monoclinic K2Ag2TeO6 (space group C2/m) | HSE | calculated least direct gap: 2.06 eV | calculated band gap with spin-orbit coupling: 1.97 eV
zinc-blende CoO | HSE | calculated least direct gap: 2.49 eV
trigonal MgCdSeS (space group P3m1) | GW (G0W0 from r2SCAN) | calculated least direct gap: 2.95 eV | quasiparticle weight at valence top: 0.78 | quasiparticle weight at conduction bottom: 0.81 | calculated band gap with spin-orbit coupling: 2.83 eV | calculated least direct gap with spin-orbit coupling: 2.83 eV
cubic PdZrF6 (space group Fm-3m) | HSE | calculated least direct gap: 4.53 eV
trigonal TiMo2Se2S4 (space group P3m1) | HSE | calculated least direct gap: 0.93 eV | calculated band gap with spin-orbit coupling: 0.38 eV | calculated least direct gap with spin-orbit coupling: 0.92 eV
monoclinic NaZnUN3 (space group P21/m) | HSE | calculated least direct gap: 2.35 eV | calculated band gap with spin-orbit coupling: 2.16 eV | calculated least direct gap with spin-orbit coupling: 2.21 eV
TlScGeI6 (space group P312) | HSE | calculated least direct gap: 3.01 eV | calculated band gap with spin-orbit coupling: 2.65 eV | calculated least direct gap with spin-orbit coupling: 2.81 eV
tetragonal Rb2NbBr5Cl (space group I4mm) | r2SCAN+rVV10 | calculated least direct gap: 0.44 eV
rhombohedral KTlI2 (space group R-3m) | HSE | calculated least direct gap: 3.75 eV | calculated band gap with spin-orbit coupling: 3.37 eV | calculated least direct gap with spin-orbit coupling: 3.37 eV
tetragonal ZnBeSe2 (space group P-4m2) | HSE | calculated least direct gap: 3.51 eV | calculated band gap with spin-orbit coupling: 3.36 eV | calculated least direct gap with spin-orbit coupling: 3.36 eV
Sr2FeF7 (space group P21/c) | HSE | calculated least direct gap: 5.44 eV
tetragonal K3CoBr5 (space group I4/mcm) | HSE | calculated least direct gap: 3.85 eV
monoclinic Na3TmBi2Se6 (space group C2/m) | HSE (remark: 4f levels left out) | calculated least direct gap: 2.62 eV
monoclinic RbK2Pb2F7 (space group C2/m) | HSE | calculated least direct gap: 5.70 eV | calculated band gap with spin-orbit coupling: 4.71 eV | calculated least direct gap with spin-orbit coupling: 4.83 eV
triclinic CaHg2Cl6 (space group P-1) | HSE | calculated least direct gap: 3.99 eV | calculated band gap with spin-orbit coupling: 3.97 eV | calculated least direct gap with spin-orbit coupling: 3.97 eV
orthorhombic FrTbZnSe3 (space group Cmcm) | HSE (remark: 4f levels left out) | calculated least direct gap: 2.98 eV | calculated band gap with spin-orbit coupling: 2.86 eV | calculated least direct gap with spin-orbit coupling: 2.86 eV
monoclinic Cd2As3I (space group C2/c) | HSE | calculated least direct gap: 1.84 eV | calculated band gap with spin-orbit coupling: 1.44 eV | calculated least direct gap with spin-orbit coupling: 1.81 eV
tetragonal CrGeWO6 (space group P42nm) | HSE | calculated least direct gap: 2.27 eV
B1 LiH | HSE | calculated least direct gap: 3.97 eV | calculated band gap with spin-orbit coupling: 3.97 eV
orthorhombic CaZrO3 (space group Cmcm) | GW (G0W0 from r2SCAN) | calculated least direct gap: 5.88 eV | quasiparticle weight at valence top: 0.77 | quasiparticle weight at conduction bottom: 0.82 | calculated band gap with spin-orbit coupling: 5.86 eV | calculated least direct gap with spin-orbit coupling: 5.86 eV
orthorhombic DyWB4 (space group Pbam) | HSE (remark: 4f levels left out) | calculated least direct gap: 0.53 eV
monoclinic Sr3MgSi2O8 (space group C2/c) | HSE | calculated least direct gap: 6.58 eV | calculated band gap with spin-orbit coupling: 6.58 eV [measured: Sr3MgSi2O8 (monoclinic P21/a, P21/c): band gap = 5.96 eV (powder, diffuse reflectance spectroscopy)]
monoclinic Tl2CdBr8 (space group C2/m) | HSE | calculated least direct gap: 2.28 eV | calculated band gap with spin-orbit coupling: 2.17 eV | calculated least direct gap with spin-orbit coupling: 2.17 eV
cubic Ba2DySbO6 (space group Fm-3m) | GW (G0W0 from r2SCAN) (remark: 4f levels left out) | calculated least direct gap: 6.29 eV | quasiparticle weight at valence top: 0.77 | quasiparticle weight at conduction bottom: 0.83 | calculated band gap with spin-orbit coupling: 6.28 eV | calculated least direct gap with spin-orbit coupling: 6.28 eV [measured: band gap = 4.52 eV (UV-Vis reflectance)]